Simulation summary

HSE06 gives hexagonal yttrium sesquioxide (space group P-3m1, trigonal) an E_f of -3.67 eV atom⁻¹. Measurements on Y2O3 (cubic, Ia-3) find a formation enthalpy of -1905 kJ/mol, or -3.949 eV/atom (thermochemical tables).
PBEsol predicts that Os1 P4 Si4 (space group P1, triclinic) (+3% [010] uniaxial strain) has a strain energy of 9.631 meV/atom and a uniaxial stress (tension positive) of 6.165 GPa.
LDA predicts that In2 Pd1 Rh1 Ti2 Zn2 (space group P-4m2, tetragonal) has a density of electronic states g(E) within roughly 0.2 eV on either side of the Fermi level of 0.329 states/eV per atom.
PET-OMat-S+D3(BJ) (machine-learned potential) gives CsNaHgSe2 (space group I-4m2) an E_f of -0.85 eV atom⁻¹.
r2SCAN predicts that B2 Ba1 Mg1 O5 (space group C2, monoclinic) has a static ε_r of 7.6.
PBEsol gives As1 Ca2 Li1 O1 (space group P4/mmm, tetragonal) an E_f of -1.83 eV atom⁻¹.
GW (G0W0@HSE06) gives AlN (space group F-43m) a theoretical lowest direct band-gap energy E_dir of 6.463 eV. Measurements on AlN (F-43m) find a smallest direct gap of 5.93 eV (film, spectroscopic ellipsometry).
r2SCAN+D4 predicts that As1 Cd1 Cl1 O2 (space group P2₁/m, monoclinic) has an E_f of -1.35 eV atom⁻¹.